{"compound": "ordered Hg₀.₅Zn₀.₅S", "space_group": "R3m, #160", "method": "PBEsol", "lattice constant a [Å]": 3.956, "lattice constant c [Å]": 19.66, "density [g/cm³]": 6.170, "mean distance to the nearest neighbour [Å]": 2.376}
{"compound": "fluorite-type platinum dialuminide", "space_group": "Fm3̄m, #225", "method": "r²SCAN", "resistivity at 300 K [μΩ cm]": 6.9}
{"compound": "Ag₂NiRh", "space_group": "P4/mmm, #123", "method": "PBEsol", "volume [Å³ per atom]": 14.3}
{"compound": "Fe3Ag", "space_group": "Pm-3m", "method": "PBE", "density of states within about 0.4 eV of the Fermi level [states/eV per atom]": 0.969, "spin polarisation near the Fermi level [%]": -50.70, "largest spin moment on one atom [μB]": 2.542}
{"compound": "AlB2-type ScB2", "space_group": "P6/mmm", "system": "at 5 GPa", "method": "LDA", "volume [Å³ per atom]": 9.4, "experimental value": "ScB2 (P6/mmm) at ambient pressure: volume 10.08 Å³/atom (diffraction)"}
{"compound": "Nowotny–Juza AsLiMg", "system": "5 GPa", "method": "MS2", "hole mass (harmonic mean over directions) [m_e]": 0.346}
{"compound": "matlockite-type BaBrF", "space_group": "P4/nmm, #129", "method": "PBEsol", "bulk modulus [GPa]": 43, "experimental value": "bulk modulus 42 GPa (powder, high-pressure X-ray diffraction)"}
{"compound": "wurtzite cadmium monosulfide", "method": "PBEsol", "bulk modulus [GPa]": 62, "experimental value": "bulk modulus 59 GPa"}
{"compound": "CNbTa", "space_group": "P3m1, #156", "method": "AM05", "calculated band gap [eV]": 0.00}
{"compound": "lithium metaarsenate", "space_group": "R3̄c, #167", "method": "HSE06@PBE", "calculated smallest direct gap [eV]": 4.258}
{"compound": "TaAlRu2", "space_group": "P4/mmm", "method": "PBEsol", "resistivity times mean free path, ρλ (mean over directions) [10⁻¹⁶ Ω m²]": 24.96, "resistivity times mean free path, ρλ (in the basal plane) [10⁻¹⁶ Ω m²]": 20.10, "resistivity times mean free path, ρλ (along c) [10⁻¹⁶ Ω m²]": 48.33, "Poisson's ratio (Hill average)": 0.277, "longitudinal speed of sound in a polycrystal [km/s]": 5.952, "transverse speed of sound in a polycrystal [km/s]": 3.303}
{"compound": "cubic sodium monosulfide", "system": "biaxially strained by -1% in the (001) plane", "method": "vdW-DF", "calculated smallest direct gap [eV]": 2.620}
{"compound": "alpha-elemental gallium", "system": "10 GPa", "method": "revPBE", "density of states within about 0.2 eV of the Fermi level [states/eV per atom]": 0.156, "mean Fermi velocity [10⁵ m/s]": 8.843}
{"compound": "AgIn₂Ni", "space_group": "Fm3̄m, #225", "method": "PBEsol", "remark": "doubtful", "density [g/cm³]": 9.594}
{"compound": "γ-titanium monoaluminide", "space_group": "P4/mmm, #123", "method": "PBEsol", "resistivity from phonons at 300 K (in the basal plane) [μΩ cm]": 16.73, "resistivity from phonons at 300 K (along c) [μΩ cm]": 31.45, "electron-phonon coupling constant λ": 0.439, "electrons' mean free path at 300 K [nm]": 5.096, "experimental value": "TiAl (phase not stated): resistivity 48.5 μΩ cm (fused sample)"}
{"compound": "B3 zinc monoxide", "system": "biaxially strained by +3% in the (111) plane", "method": "HSE06@PBE", "calculated band gap [eV]": 2.27, "experimental value": "unstrained ZnO (zinc blende, F-43m): band gap 3.27 eV"}